DFT results

Task: estimate the GW (G0W0@PBE) result for BeLiAs (P4/nmm).
Answer: calculated smallest direct gap 1.984 eV

Task: estimate the PET-OMat-S (machine-learned potential) result for NiHf2La (P4/mmm).
Answer: bulk modulus 75 GPa

Task: estimate the PBEsol result for VRbBr6 (C2/m) (constrained to the CsVBr6 lattice).
Answer: calculated smallest direct gap 0.231 eV

Q: What does HSE06 give for NaBrCl2 (P63/mmc)?
A: The calculated smallest direct gap is 3.190 eV.

Q: What does r2SCAN+SOC give for Al3InP2SbAs (Amm2)?
A: The volume is 24 Å³/atom.

Task: estimate the PBEsol result for indium phosphate (F-43m) (remark: doubtful).
Answer: hole mass (harmonic mean over directions) 4.000 m_e

Task: estimate the r2SCAN+D3(BJ) result for molybdenum (+1.6% (110) biaxial strain).
Answer: density of states within about 0.2 eV of the Fermi level 0.573 states/eV per atom, mean Fermi velocity 8.194 10⁵ m/s, Drude plasma energy (mean over directions) 8.624 eV, resistivity times mean free path, ρλ (mean over directions) 6.237 10⁻¹⁶ Ω m², energy relative to the unstrained cell 11.29 meV/atom and mean in-plane stress, positive in tension 7.067 GPa
As measured, Mo (Im-3m) has a product of resistivity and mean free path of 7.7 10⁻¹⁶ Ω m² (film, 295 K, by Fuchs' model, Fuchs-Sondheimer fit of resistivity against thickness). As measured, unstrained Mo (Im-3m) has a plasma energy of 7.5 eV.

Q: What does r2SCAN give for Be3ZnS2Se2 (R3m) (-4.5% biaxial strain in the (0001) plane)?
A: The lattice constant a is 3.473 Å, the lattice constant c is 36.60 Å, the density is 4.098 g/cm³, the mean distance to the nearest neighbour is 2.152 Å, the shortest distance from Be to its first shell of neighbours is 2.092 Å and the longest distance from Be to its first shell of neighbours is 2.215 Å.